DFT results

compound; space group; case; functional; remark; volume [Å³/atom]; measured
epsilon-FeSi; #198; at a pressure of 4 GPa; DFT-r2SCAN; -; 11; -
Ba2KO6I; #148; -; SevenNet-l3i5 (machine-learned potential); -; 17; -
AgRh7; #225; -; r2SCAN+rVV10; -; 14; -
In5N2PAs2; #44; -; PET-MAD-S 1.6 (machine-learned potential); -; 22; -
CuBa2LiAs2; #187; -; PBEsol0; -; 25; -
InS; #58; -; DFT-r2SCAN; -; 25; volume = 23.29 Å³/atom (diffraction)
Ga2In2NSb3; #156; -; DFT-PBEsol; -; 27; -
PdFe4Sc5; #123; -; DFT-PBEsol; -; 15; -
TaBaO3; #194; -; DFT-r2SCAN; -; 14; -
GaMn2VO6; #146; -; CHGNet 0.3.0 (machine-learned potential); -; 11; -
ordered Sc0.75In0.25N; #221; -; PET-OMat-S (machine-learned potential); -; 12; -
UGeTe; I4/mmm; -; DFT-HSE06; -; 25; volume = 24.73 Å³/atom (diffraction)
ordered Cs0.5Na0.5Br; #129; -0.75% (001) biaxial strain; DFT-PBEsol; -; 37; -
SnY4SbS2; #10; -1.6% (010) biaxial strain; DFT-r2SCAN; -; 25; -
Ni5PtSi6; #25; -; DFT-HSE06; -; 12; -
Zn4TeSSe2; Cm; -2.4% uniaxial strain along [010]; Stillinger-Weber (force field); -; 23; -
PrNiP; P63/mmc; -; DFT-PBE; -; 19; -
Y4Sb3Bi; Pmmm; -; DFT-r2SCAN; -; 30; -
Pd2NiSi4; C2/m; +1.6% uniaxial strain along [100]; DFT-PBEsol; doubtful: it relaxed to a cell whose proportions differ from the given one's by over 8%; 15; -
Ni3AuSe; Pm-3m; -; WC; -; 15; -
Ni3Ag2IrCu9; Cm; -; PET-OMat-S (machine-learned potential); -; 13; -
AuRuZr4; #123; -; DFT-PBEsol; -; 19; -
Co4Al3Si; P4/mmm; at 5 GPa; DFT-HSE06; -; 11; -
Al5InAsSb5; #156; -; DFT-PBEsol; -; 29; -